Compound  Space group  System  Functional  Mean atomic volume [A^3/atom]  measured
ZnHg3S4  P-43m  -  PBEsol  23.8  -
Pt2GeSi  No. 123  -  PET-OMat-S (machine-learned potential)  15.8  -
hcp Os  -  -  r²SCAN  14.0  volume = 13.98 Å³/atom (diffraction)
hexagonal close-packed Re  -  +1.2% biaxial strain in the (0001) plane  AM05  14.7  unstrained Re (P63/mmc): volume = 14.71 Å³/atom (diffraction)
Co4ScHfSi4  No. 65  -  LDA  12.7  -
In2MgS4  No. 227  -  PET-MAD-S 1.6 (machine-learned potential)  22.5  volume = 21.80 Å³/atom (diffraction)
ZrF2  No. 139  -  r²SCAN  12.7  -
B2 CoAl  Pm-3m  -  LDA  10.9  -
delafossite InAgO2  -  +0.5% biaxial strain in the (0001) plane  PET-MAD-S 1.6+D3(BJ) (machine-learned potential)  14.7  unstrained InAgO2 (R-3m): volume = 14.63 Å³/atom (diffraction)
beta-tin Si  No. 141  -  PET-OMAD-S (machine-learned potential)  15.0  Si (Fd-3m): volume = 20.02 Å³/atom (298 K, diffraction)
GaScPAs  No. 160  -  LDA  23.6  -
ZnNaGe  No. 129  -  optB88-vdW  20.1  -
B3 BeTe  -  -0.5% uniaxial strain along [111]  PBEsol  22.0  -
MgZnO2  P3m1  +1% biaxial strain in the (0001) plane  PET-OMat-S (machine-learned potential)  12.4  -
cubic antiperovskite K3OI  -  at 6 GPa  PBEsol  24.3  K3OI (Pm-3m) at ambient pressure: volume = 29.49 Å³/atom (diffraction)
cubic Ca2Ge  -  -  PET-OMAD-S (machine-learned potential)  30.0  Ca2Ge (P63mc): volume = 31.39 Å³/atom (diffraction)
AuSn3  Pm-3m  -  PET-OMAD-S (machine-learned potential)  23.7  -
Cr3Si-type Nb3Sb  -  -  PBEsol  18.0  volume = 18.24 Å³/atom (diffraction)
Au  Fm-3m  -1.5% biaxial strain in the (110) plane  PBEsol  17.0  unstrained Au (Fm-3m): volume = 16.96 Å³/atom (diffraction)
Ta3HfC4  No. 123  -  PBEsol  11.2  -
B2 PdCu  Pm-3m  -2% uniaxial strain along [110]  MEAM (force field)  12.7  unstrained PdCu (Pm-3m): volume = 13.34 Å³/atom (diffraction)
LiBC  No. 194  -0.5% uniaxial strain along [1-100]  CHGNet 0.3.0 (machine-learned potential)  7.8  -
Al2GaP3  No. 119  -  PET-MAD-S 1.6 (machine-learned potential)  20.4  -
face-centered cubic Al  -  at 10 GPa  MACE-MPA-0 (machine-learned potential)  15.0  Al (Fm-3m) at ambient pressure: volume = 16.41 Å³/atom (diffraction)
TaTl3S4  No. 217  -  r2SCAN+rVV10  28.1  volume = 28.20 Å³/atom (diffraction)
hcp Cd  -  -  PBE  22.1  volume = 21.59 Å³/atom (diffraction)
gamma-TiAl  P4/mmm  +3% biaxial strain in the (001) plane  optB88-vdW  16.5  -
Ti2Ni  No. 164  -  MEAM (force field)  15.0  Ti2Ni (Fd-3m): volume = 14.94 Å³/atom (diffraction)
InAuCuSn  P3m1  -  PBE  21.2  -
cubic antiperovskite Ca3NSb  -  -  vdW-DF-cx  22.4  volume = 22.87 Å³/atom (diffraction)
ScPd2Ga  Fm-3m  -  PBEsol  15.6  volume = 15.97 Å³/atom (diffraction)
InBPSb  No. 160  -  PET-MAD-S 1.6 (machine-learned potential)  21.7  -